{"compound": "Si2CO6", "space_group": "C2", "system": "B substituting for C, 16.7% B", "method": "DFT-PBEsol", "computed widest gap near the Fermi level [eV]": 6.037, "computed gap between filled and empty levels [eV]": 0.000}
{"compound": "vacancy-ordered double perovskite HfCs2Cl6", "system": "Te replacing Cl, 1 in 24", "method": "DFT-HSE06", "remark": "doubtful: the cells may be in different spin or electronic states, so their differences needn't come from the stated change", "computed widest gap near the Fermi level [eV]": 2.144, "computed gap between filled and empty levels [eV]": 1.201, "experiment": "undoped HfCs2Cl6 (Fm-3m): optical gap = 5.6 eV (powder, photoluminescence excitation maximum of the intrinsic 375 nm emission)"}
{"compound": "WS2", "system": "sheet", "method": "HSEsol", "computed widest gap near the Fermi level [eV]": 2.567, "computed gap between filled and empty levels [eV]": 2.567}
{"compound": "ordered PbS0.5Se0.5", "space_group": "R-3m", "method": "HSE06@PBE", "computed widest gap near the Fermi level [eV]": 0.798, "computed gap between filled and empty levels [eV]": 0.798, "experiment": "PbS0.5Se0.5 (alloy, Fm-3m): band gap = 0.33 eV (300 K)"}
{"compound": "Na3BN2", "space_group": "P21/c", "method": "mBJ", "computed widest gap near the Fermi level [eV]": 3.863, "computed gap between filled and empty levels [eV]": 3.863}
{"compound": "beta-Si3N4", "system": "C replacing N (site 1 of 2), 1 in 16", "method": "DFT-PBE", "computed widest gap near the Fermi level [eV]": 2.995, "computed gap between filled and empty levels [eV]": 0.545, "experiment": "undoped Si3N4 (amorphous): band gap = 5.0 eV (stoichiometric)"}
{"compound": "Al2NP", "space_group": "P3m1", "system": "Ga replacing Al (3-fold site), 1 in 18", "method": "DFT-PBEsol", "computed widest gap near the Fermi level [eV]": 0.325, "computed gap between filled and empty levels [eV]": 0.000}
{"compound": "WSnO5", "space_group": "Cm", "system": "In replacing Sn (site 2 of 3), 1 in 6", "method": "DFT-HSE06", "remark": "doubtful", "computed widest gap near the Fermi level [eV]": 2.009}
{"compound": "AlLiS2", "space_group": "R3m", "method": "PBE0", "computed widest gap near the Fermi level [eV]": 3.425, "computed gap between filled and empty levels [eV]": 3.425}
{"compound": "Au2O3", "space_group": "Fdd2", "system": "N replacing O (2-fold site), 16.7% N", "method": "DFT (LDA)", "computed widest gap near the Fermi level [eV]": 0.691, "computed gap between filled and empty levels [eV]": 0.691}
{"compound": "ordered WS0.5Se1.5", "space_group": "P-1", "method": "PBE0@PBE", "computed widest gap near the Fermi level [eV]": 2.083, "computed gap between filled and empty levels [eV]": 2.083}
{"compound": "In2GaP2As", "space_group": "P3m1", "system": "Cd replacing Ga, 1 in 4", "method": "PBE+D3(BJ)", "computed widest gap near the Fermi level [eV]": 0.262, "computed gap between filled and empty levels [eV]": 0.000}
{"compound": "Al3GaZn2O8", "space_group": "Cm", "system": "neutral Zn vacancy (site 2 of 2), 28-atom cell", "method": "PBE0", "computed widest gap near the Fermi level [eV]": 3.163, "computed gap between filled and empty levels [eV]": 1.367, "net spin moment of the cell [μB]": 2, "largest spin moment on one atom [μB]": 0.521}
{"compound": "zinc-blende ZnTe", "system": "neutral Te vacancy, 32-atom cell", "method": "DFT-r2SCAN", "computed widest gap near the Fermi level [eV]": 1.860, "computed gap between filled and empty levels [eV]": 1.860, "experiment": "undoped ZnTe (cubic, F-43m): band gap = 2.25 eV (300 K)"}
{"compound": "SnSSe", "system": "sheet", "method": "PBE+D3(BJ)", "computed widest gap near the Fermi level [eV]": 1.081, "computed gap between filled and empty levels [eV]": 1.081}
{"compound": "anatase TiO2", "space_group": "I41/amd", "method": "vdW-DF", "computed widest gap near the Fermi level [eV]": 2.133, "computed gap between filled and empty levels [eV]": 2.133, "experiment": "band gap = 3.2 eV (anatase)"}
{"compound": "Pb2ZrTiO6", "space_group": "P4mm", "method": "DFT-r2SCAN", "computed widest gap near the Fermi level [eV]": 2.794, "computed gap between filled and empty levels [eV]": 2.794}
{"compound": "BiSb3S3Te3", "system": "neutral S vacancy (next to 2 Bi and 1 Sb) in a sheet, 20-atom cell", "method": "WC", "computed widest gap near the Fermi level [eV]": 0.582, "computed gap between filled and empty levels [eV]": 0.582}
{"compound": "Al2InAs2P", "space_group": "P3m1", "method": "r2SCANh", "computed widest gap near the Fermi level [eV]": 2.387, "computed gap between filled and empty levels [eV]": 2.387}
{"compound": "CrWSe4", "space_group": "P-6m2", "system": "neutral Se vacancy (next to 3 Cr), 24-atom cell", "method": "DFT-HSE06", "remark": "doubtful", "computed widest gap near the Fermi level [eV]": 0.307, "computed gap between filled and empty levels [eV]": 0.142, "net spin moment of the cell [μB]": 6, "largest spin moment on one atom [μB]": 3.036}
{"compound": "rock-salt CsBr", "space_group": "Fm-3m", "system": "neutral O in an interstitial position, 32-atom cell", "method": "r2SCAN+D4", "computed widest gap near the Fermi level [eV]": 3.178, "computed gap between filled and empty levels [eV]": 3.178, "experiment": "undoped CsBr (Pm-3m): band gap = 7.3 eV"}
{"compound": "Ga8Te3Se3S2", "space_group": "P3m1", "method": "PBE0@PBE", "computed widest gap near the Fermi level [eV]": 1.371, "computed gap between filled and empty levels [eV]": 1.371}
{"compound": "ordered Si0.5Ge0.5", "space_group": "P3m1", "system": "Sn replacing Ge (site 2 of 6), 1 in 18", "method": "HSE06@PBE", "computed widest gap near the Fermi level [eV]": 0.845, "computed gap between filled and empty levels [eV]": 0.845, "experiment": "Si0.5Ge0.5 (alloy, amorphous): optical gap = 1.43 eV (film, hydrogenated a-Si,Ge:H, about 50 at.% Ge, magnetron sputtered, Tauc plot)"}
{"compound": "AlAgO2", "space_group": "P63/mmc", "method": "HSEsol", "computed widest gap near the Fermi level [eV]": 2.936, "computed gap between filled and empty levels [eV]": 2.936, "experiment": "AlAgO2 (β, cristobalite type): band gap = 2.83 eV"}